Formula  Symmetry  System  Theory  Remark  E_vac − E_CBM [eV]  expt.
HgZn4Se3Te2 (11-20)  R3m, #160  4.2 Å thick  DFT-r2SCAN  -  3.3  -
rock salt strontium selenide (110)  Fm-3m, #225  13.2 Å thick  PBE0@PBE  -  1.7  SrSe (Fm-3m): electron affinity 1.77 eV (temperature dependence of conductivity and thermionic emission)
epsilon-indium monoselenide  P-6m2, #187  nanosheet, 3-layer-thick film  optB88-vdW  -  5.2  InSe (layered, R3m): electron affinity 4.45 eV (few layers)
SnPtS2Se2  C2/m  sheet, 2 layers  HSE06@PBE  -  4.7  -
Bi2InSbTe6  Cm, #8  nanosheet, 2-layer-thick film  PBE+D3(BJ)  doubtful  4.5  -
wurtzite zinc telluride (10-10)  P63mc, #186  14.8 Å thick  PBE+D3(BJ)  -  3.5  ZnTe (F-43m): electron affinity 3.53 eV
CdHgSSe (11-20)  R3m, #160  8.6 Å thick  DFT-PBE  -  4.6  -
cotunnite strontium fluoride (001)  -  7.4 Å thick  DFT (LDA)  -  0.4  -
SiC3 (11-20)  R3m, #160  5.6 Å thick  HSE06@PBE  -  4.4  -
Ge2STe  Cm  (010) surface, 4.0 Å film  PBE0@PBE  -  3.4  -
beta-beryllia (110)  -  8.2 Å thick  HSEsol  doubtful: the cell's symmetry or starting geometry may have kept it from a lower structure  2.9  BeO (P63mc): electron affinity 1.5 eV
zinc blende indium bismuthide (110)  -  9.7 Å thick  RPBE  -  3.8  -
Pb4SnSe5  I4/mmm  (110) surface, 6.1 Å film  DFT-PBEsol  -  3.2  -
2H-gallium(III) arsenide (10-10)  -  13.9 Å thick  PBE0@PBE  -  3.5  GaAs (F-43m): electron affinity 4.07 eV (300 K)
zinc-blende SiGe  F-43m  (110) surface, 3.9 Å film, hydrogen-capped  PBE0@PBE  -  2.2  -
boron nitride  Fmm2, #42  nanosheet, 4-layer-thick film  rev-vdW-DF2  -  2.2  BN (cubic, F-43m): electron affinity -0.3 eV
PbGeS2  -  nanosheet  DFT (LDA)  -  3.2  -
SnHfS3 (010)  Pnma, #62  5.5 Å thick  DFT-PBEsol  -  4.1  -
WMoTe4  -  sheet  LAK  -  3.6  -
Ga3PAsSb (010)  Cm, #8  8.2 Å thick  r2SCAN+D3(BJ)  -  3.9  -
zinc blende boron antimonide (110)  -  7.5 Å thick  RPBE  -  4.4  -
ZnGa2P2I2  -  nanosheet  optB88-vdW  -  3.9  -
InS  P63/mmc  sheet, 3 layers  HSE06@PBE  -  4.5  -
In2AlSb3 (11-20)  P3m1, #156  6.8 Å thick  DFT (LDA)  -  4.6  -
ordered Ge0.5Si0.5O2 (110)  C2221, #20  5.0 Å thick  DFT-PBE  -  4.3  -
strontium sulphide  -  (110) thin film, ~8 Å thick, outermost Sr replaced by Ba  HSE06@PBE  -  1.2  -
wurtzite silver(I) bromide (11-20)  -  13.1 Å thick  DFT-PBEsol  -  4.7  AgBr (Fm-3m): electron affinity 3.5 eV (approximate value)
4H-silicon carbide (10-10)  -  H-terminated 8.0 Å slab  BLYP  -  1.9  -
BaAg2SnS4 (010)  I222, #23  10.7 Å thick  WC  -  4.3  -
wurtzite CdS  P63mc  (10-10) surface, 14.3 Å film  DFT-r2SCAN  -  4.4  CdS (P63mc): electron affinity 4.8 eV (single crystal, photoemission)
ordered Sc0.75In0.25N (010)  C2/m, #12  8.0 Å thick  DFT-PBE  -  3.3  -
zinc metasilicate (100)  C2/m, #12  11.8 Å thick  DFT-r2SCAN  -  4.6  -